hybrid DFT (HSE06) run on B2 RuSc finished: volume per atom = 16.2 Å3/atom [experimental value: volume = 16.43 Å³/atom (diffraction)]
r²SCAN+D3 run on BeI2 (beryllium diiodide) in I41/acd finished: volume per atom = 33.3 Å3/atom [experimental value: volume = 33.01 Å³/atom (diffraction)]
DFT-PBEsol run on Na2SO3 (disodium sulfite) in P-3 finished: volume per atom = 13.2 Å3/atom [experimental value: volume = 13.10 Å³/atom (diffraction)]
revPBE run on Ca3WO6 in P21/c finished: volume per atom = 13.5 Å3/atom [experimental value: volume = 12.91 Å³/atom (diffraction)]
r²SCAN+rVV10 run on half-Heusler CdLiP in F-43m finished: volume per atom = 18.6 Å3/atom
vdW-DF-cx run on Cu3Au-type Au3Pd finished: volume per atom = 16.5 Å3/atom
BEEF-vdW run on ilmenite FeTiO3 in R-3 finished: volume per atom = 10.7 Å3/atom [experimental value: volume = 10.53 Å³/atom (diffraction)]
DFT-PBEsol run on KTaO3 (potassium metatantalate) in Pm-3m finished: volume per atom = 12.7 Å3/atom [experimental value: volume = 12.69 Å³/atom (298 K, diffraction)]
revPBE+D3 run on Mn15Si26 in I-42d finished: volume per atom = 11.4 Å3/atom [experimental value: volume = 12.18 Å³/atom (diffraction)]
PBE+D3 run on HT-lithium cobalt dioxide finished: volume per atom = 8.0 Å3/atom [experimental value: volume = 8.04 Å³/atom (298 K, diffraction)]
PBE0 run on Li3Al2 in R-3m finished: volume per atom = 16.1 Å3/atom
BLYP run on tetragonal Heusler FeRh2Sn finished: volume per atom = 16.1 Å3/atom
DFT (r2SCAN) run on chalcopyrite cadmium silicon diarsenide finished: volume per atom = 23.9 Å3/atom
DFT (r2SCAN) run on InF3 (indium trifluoride) in R-3c finished: volume per atom = 14.9 Å3/atom [experimental value: volume = 15.19 Å³/atom (diffraction)]
vdW-DF-cx run on NbBr5 (niobium(V) bromide) in P-1 finished: volume per atom = 30.6 Å3/atom [experimental value: volume = 30.28 Å³/atom (215 K, diffraction)]
r²SCAN+D3 run on rock-salt silver monobromide finished: volume per atom = 23.6 Å3/atom [experimental value: volume = 24.04 Å³/atom (diffraction)]
vdW-DF3-opt2 run on iridarsenite (IrAs2) in P21/c finished: volume per atom = 17.8 Å3/atom [experimental value: volume = 17.34 Å³/atom (diffraction)]
DFT (LDA) run on orthorhombic CZSiS finished: volume per atom = 17.0 Å3/atom [experimental value: volume = 18.26 Å³/atom (296 K, diffraction)]
DFT-PBEsol run on MoO7TeZn2 in P21 finished: volume per atom = 14.1 Å3/atom [experimental value: volume = 14.14 Å³/atom (293 K, diffraction)]
BEEF-vdW run on PdSe (palladium monoselenide) in P42/mbc finished: volume per atom = 21.1 Å3/atom [experimental value: volume = 19.50 Å³/atom (153 K, diffraction)]
DFT-PBEsol run on NdVO4 (neodymium orthovanadate) in I41/amd finished: volume per atom = 14.3 Å3/atom [experimental value: volume = 14.39 Å³/atom (diffraction)]
DFT-PBE run on weissbergite (thallium antimony disulfide) in P-1 finished: volume per atom = 29.5 Å3/atom [experimental value: volume = 26.66 Å³/atom (diffraction)]
LAK run on Au (gold) finished: volume per atom = 19.2 Å3/atom [experimental value: volume = 16.96 Å³/atom (diffraction)]
revPBE run on P2Se5 (diphosphorus pentaselenide) in P21/c (remark: it relaxed far from the starting structure) finished: volume per atom = 62.4 Å3/atom [experimental value: volume = 26.97 Å³/atom (295 K, diffraction)]